We ran HSE06 hybrid DFT on Cu3InO6SnZn (space group P-6c2, no. 188) and found that its E_f is -1.2 eV per atom.
We ran r²SCAN+rVV10 on AgAu3Pt2 (space group Cmcm, no. 63) and found that its E_f is 0.0 eV per atom.
When InLa3Te5 (space group Cmcm, no. 63) is calculated with r²SCAN+rVV10, the E_f is -1.5 eV per atom.
When Ca7I24Li2Na2Rb4Sr (space group P1, no. 1) is calculated with r²SCAN+rVV10, the E_f is -1.7 eV per atom.
When CaNi (space group Cmcm, no. 63) is calculated with r2SCAN meta-GGA, the E_f is -0.1 eV per atom.
We ran r²SCAN+rVV10 on As2BaZn2 (space group P-3m1, no. 164) and found that its E_f is -0.8 eV per atom.
We ran r2SCAN meta-GGA on CuN2Re (space group P63/mmc, no. 194) and found that its E_f is -0.2 eV per atom.
We ran HSE06+D3 on rhombohedral moly disulfide and found that its E_f is -1.0 eV per atom. In experiments on MoS2 (P63/mmc), the formation enthalpy is -275 kJ/mol (298 K).
When Ti6Al2C5 (space group R-3m) is calculated with r2SCAN meta-GGA, the E_f is -0.8 eV per atom.
When Gd3SiO5N (space group Cmc21) is calculated with r2SCAN meta-GGA, the E_f is -3.3 eV per atom.
We ran r²SCAN+rVV10 on Rh2Sb2Sn (space group P63/mmc, no. 194) and found that its E_f is -0.4 eV per atom.
We ran r2SCAN meta-GGA on zirconium(IV) telluride (space group Pnma, no. 62) and found that its E_f is -1.0 eV per atom. Measurements on ZrTe2 (P-3m1) find a formation enthalpy of -294.1 kJ/mol, or -1.016 eV/atom (powder, 298.15 K, fluorine combustion calorimetry).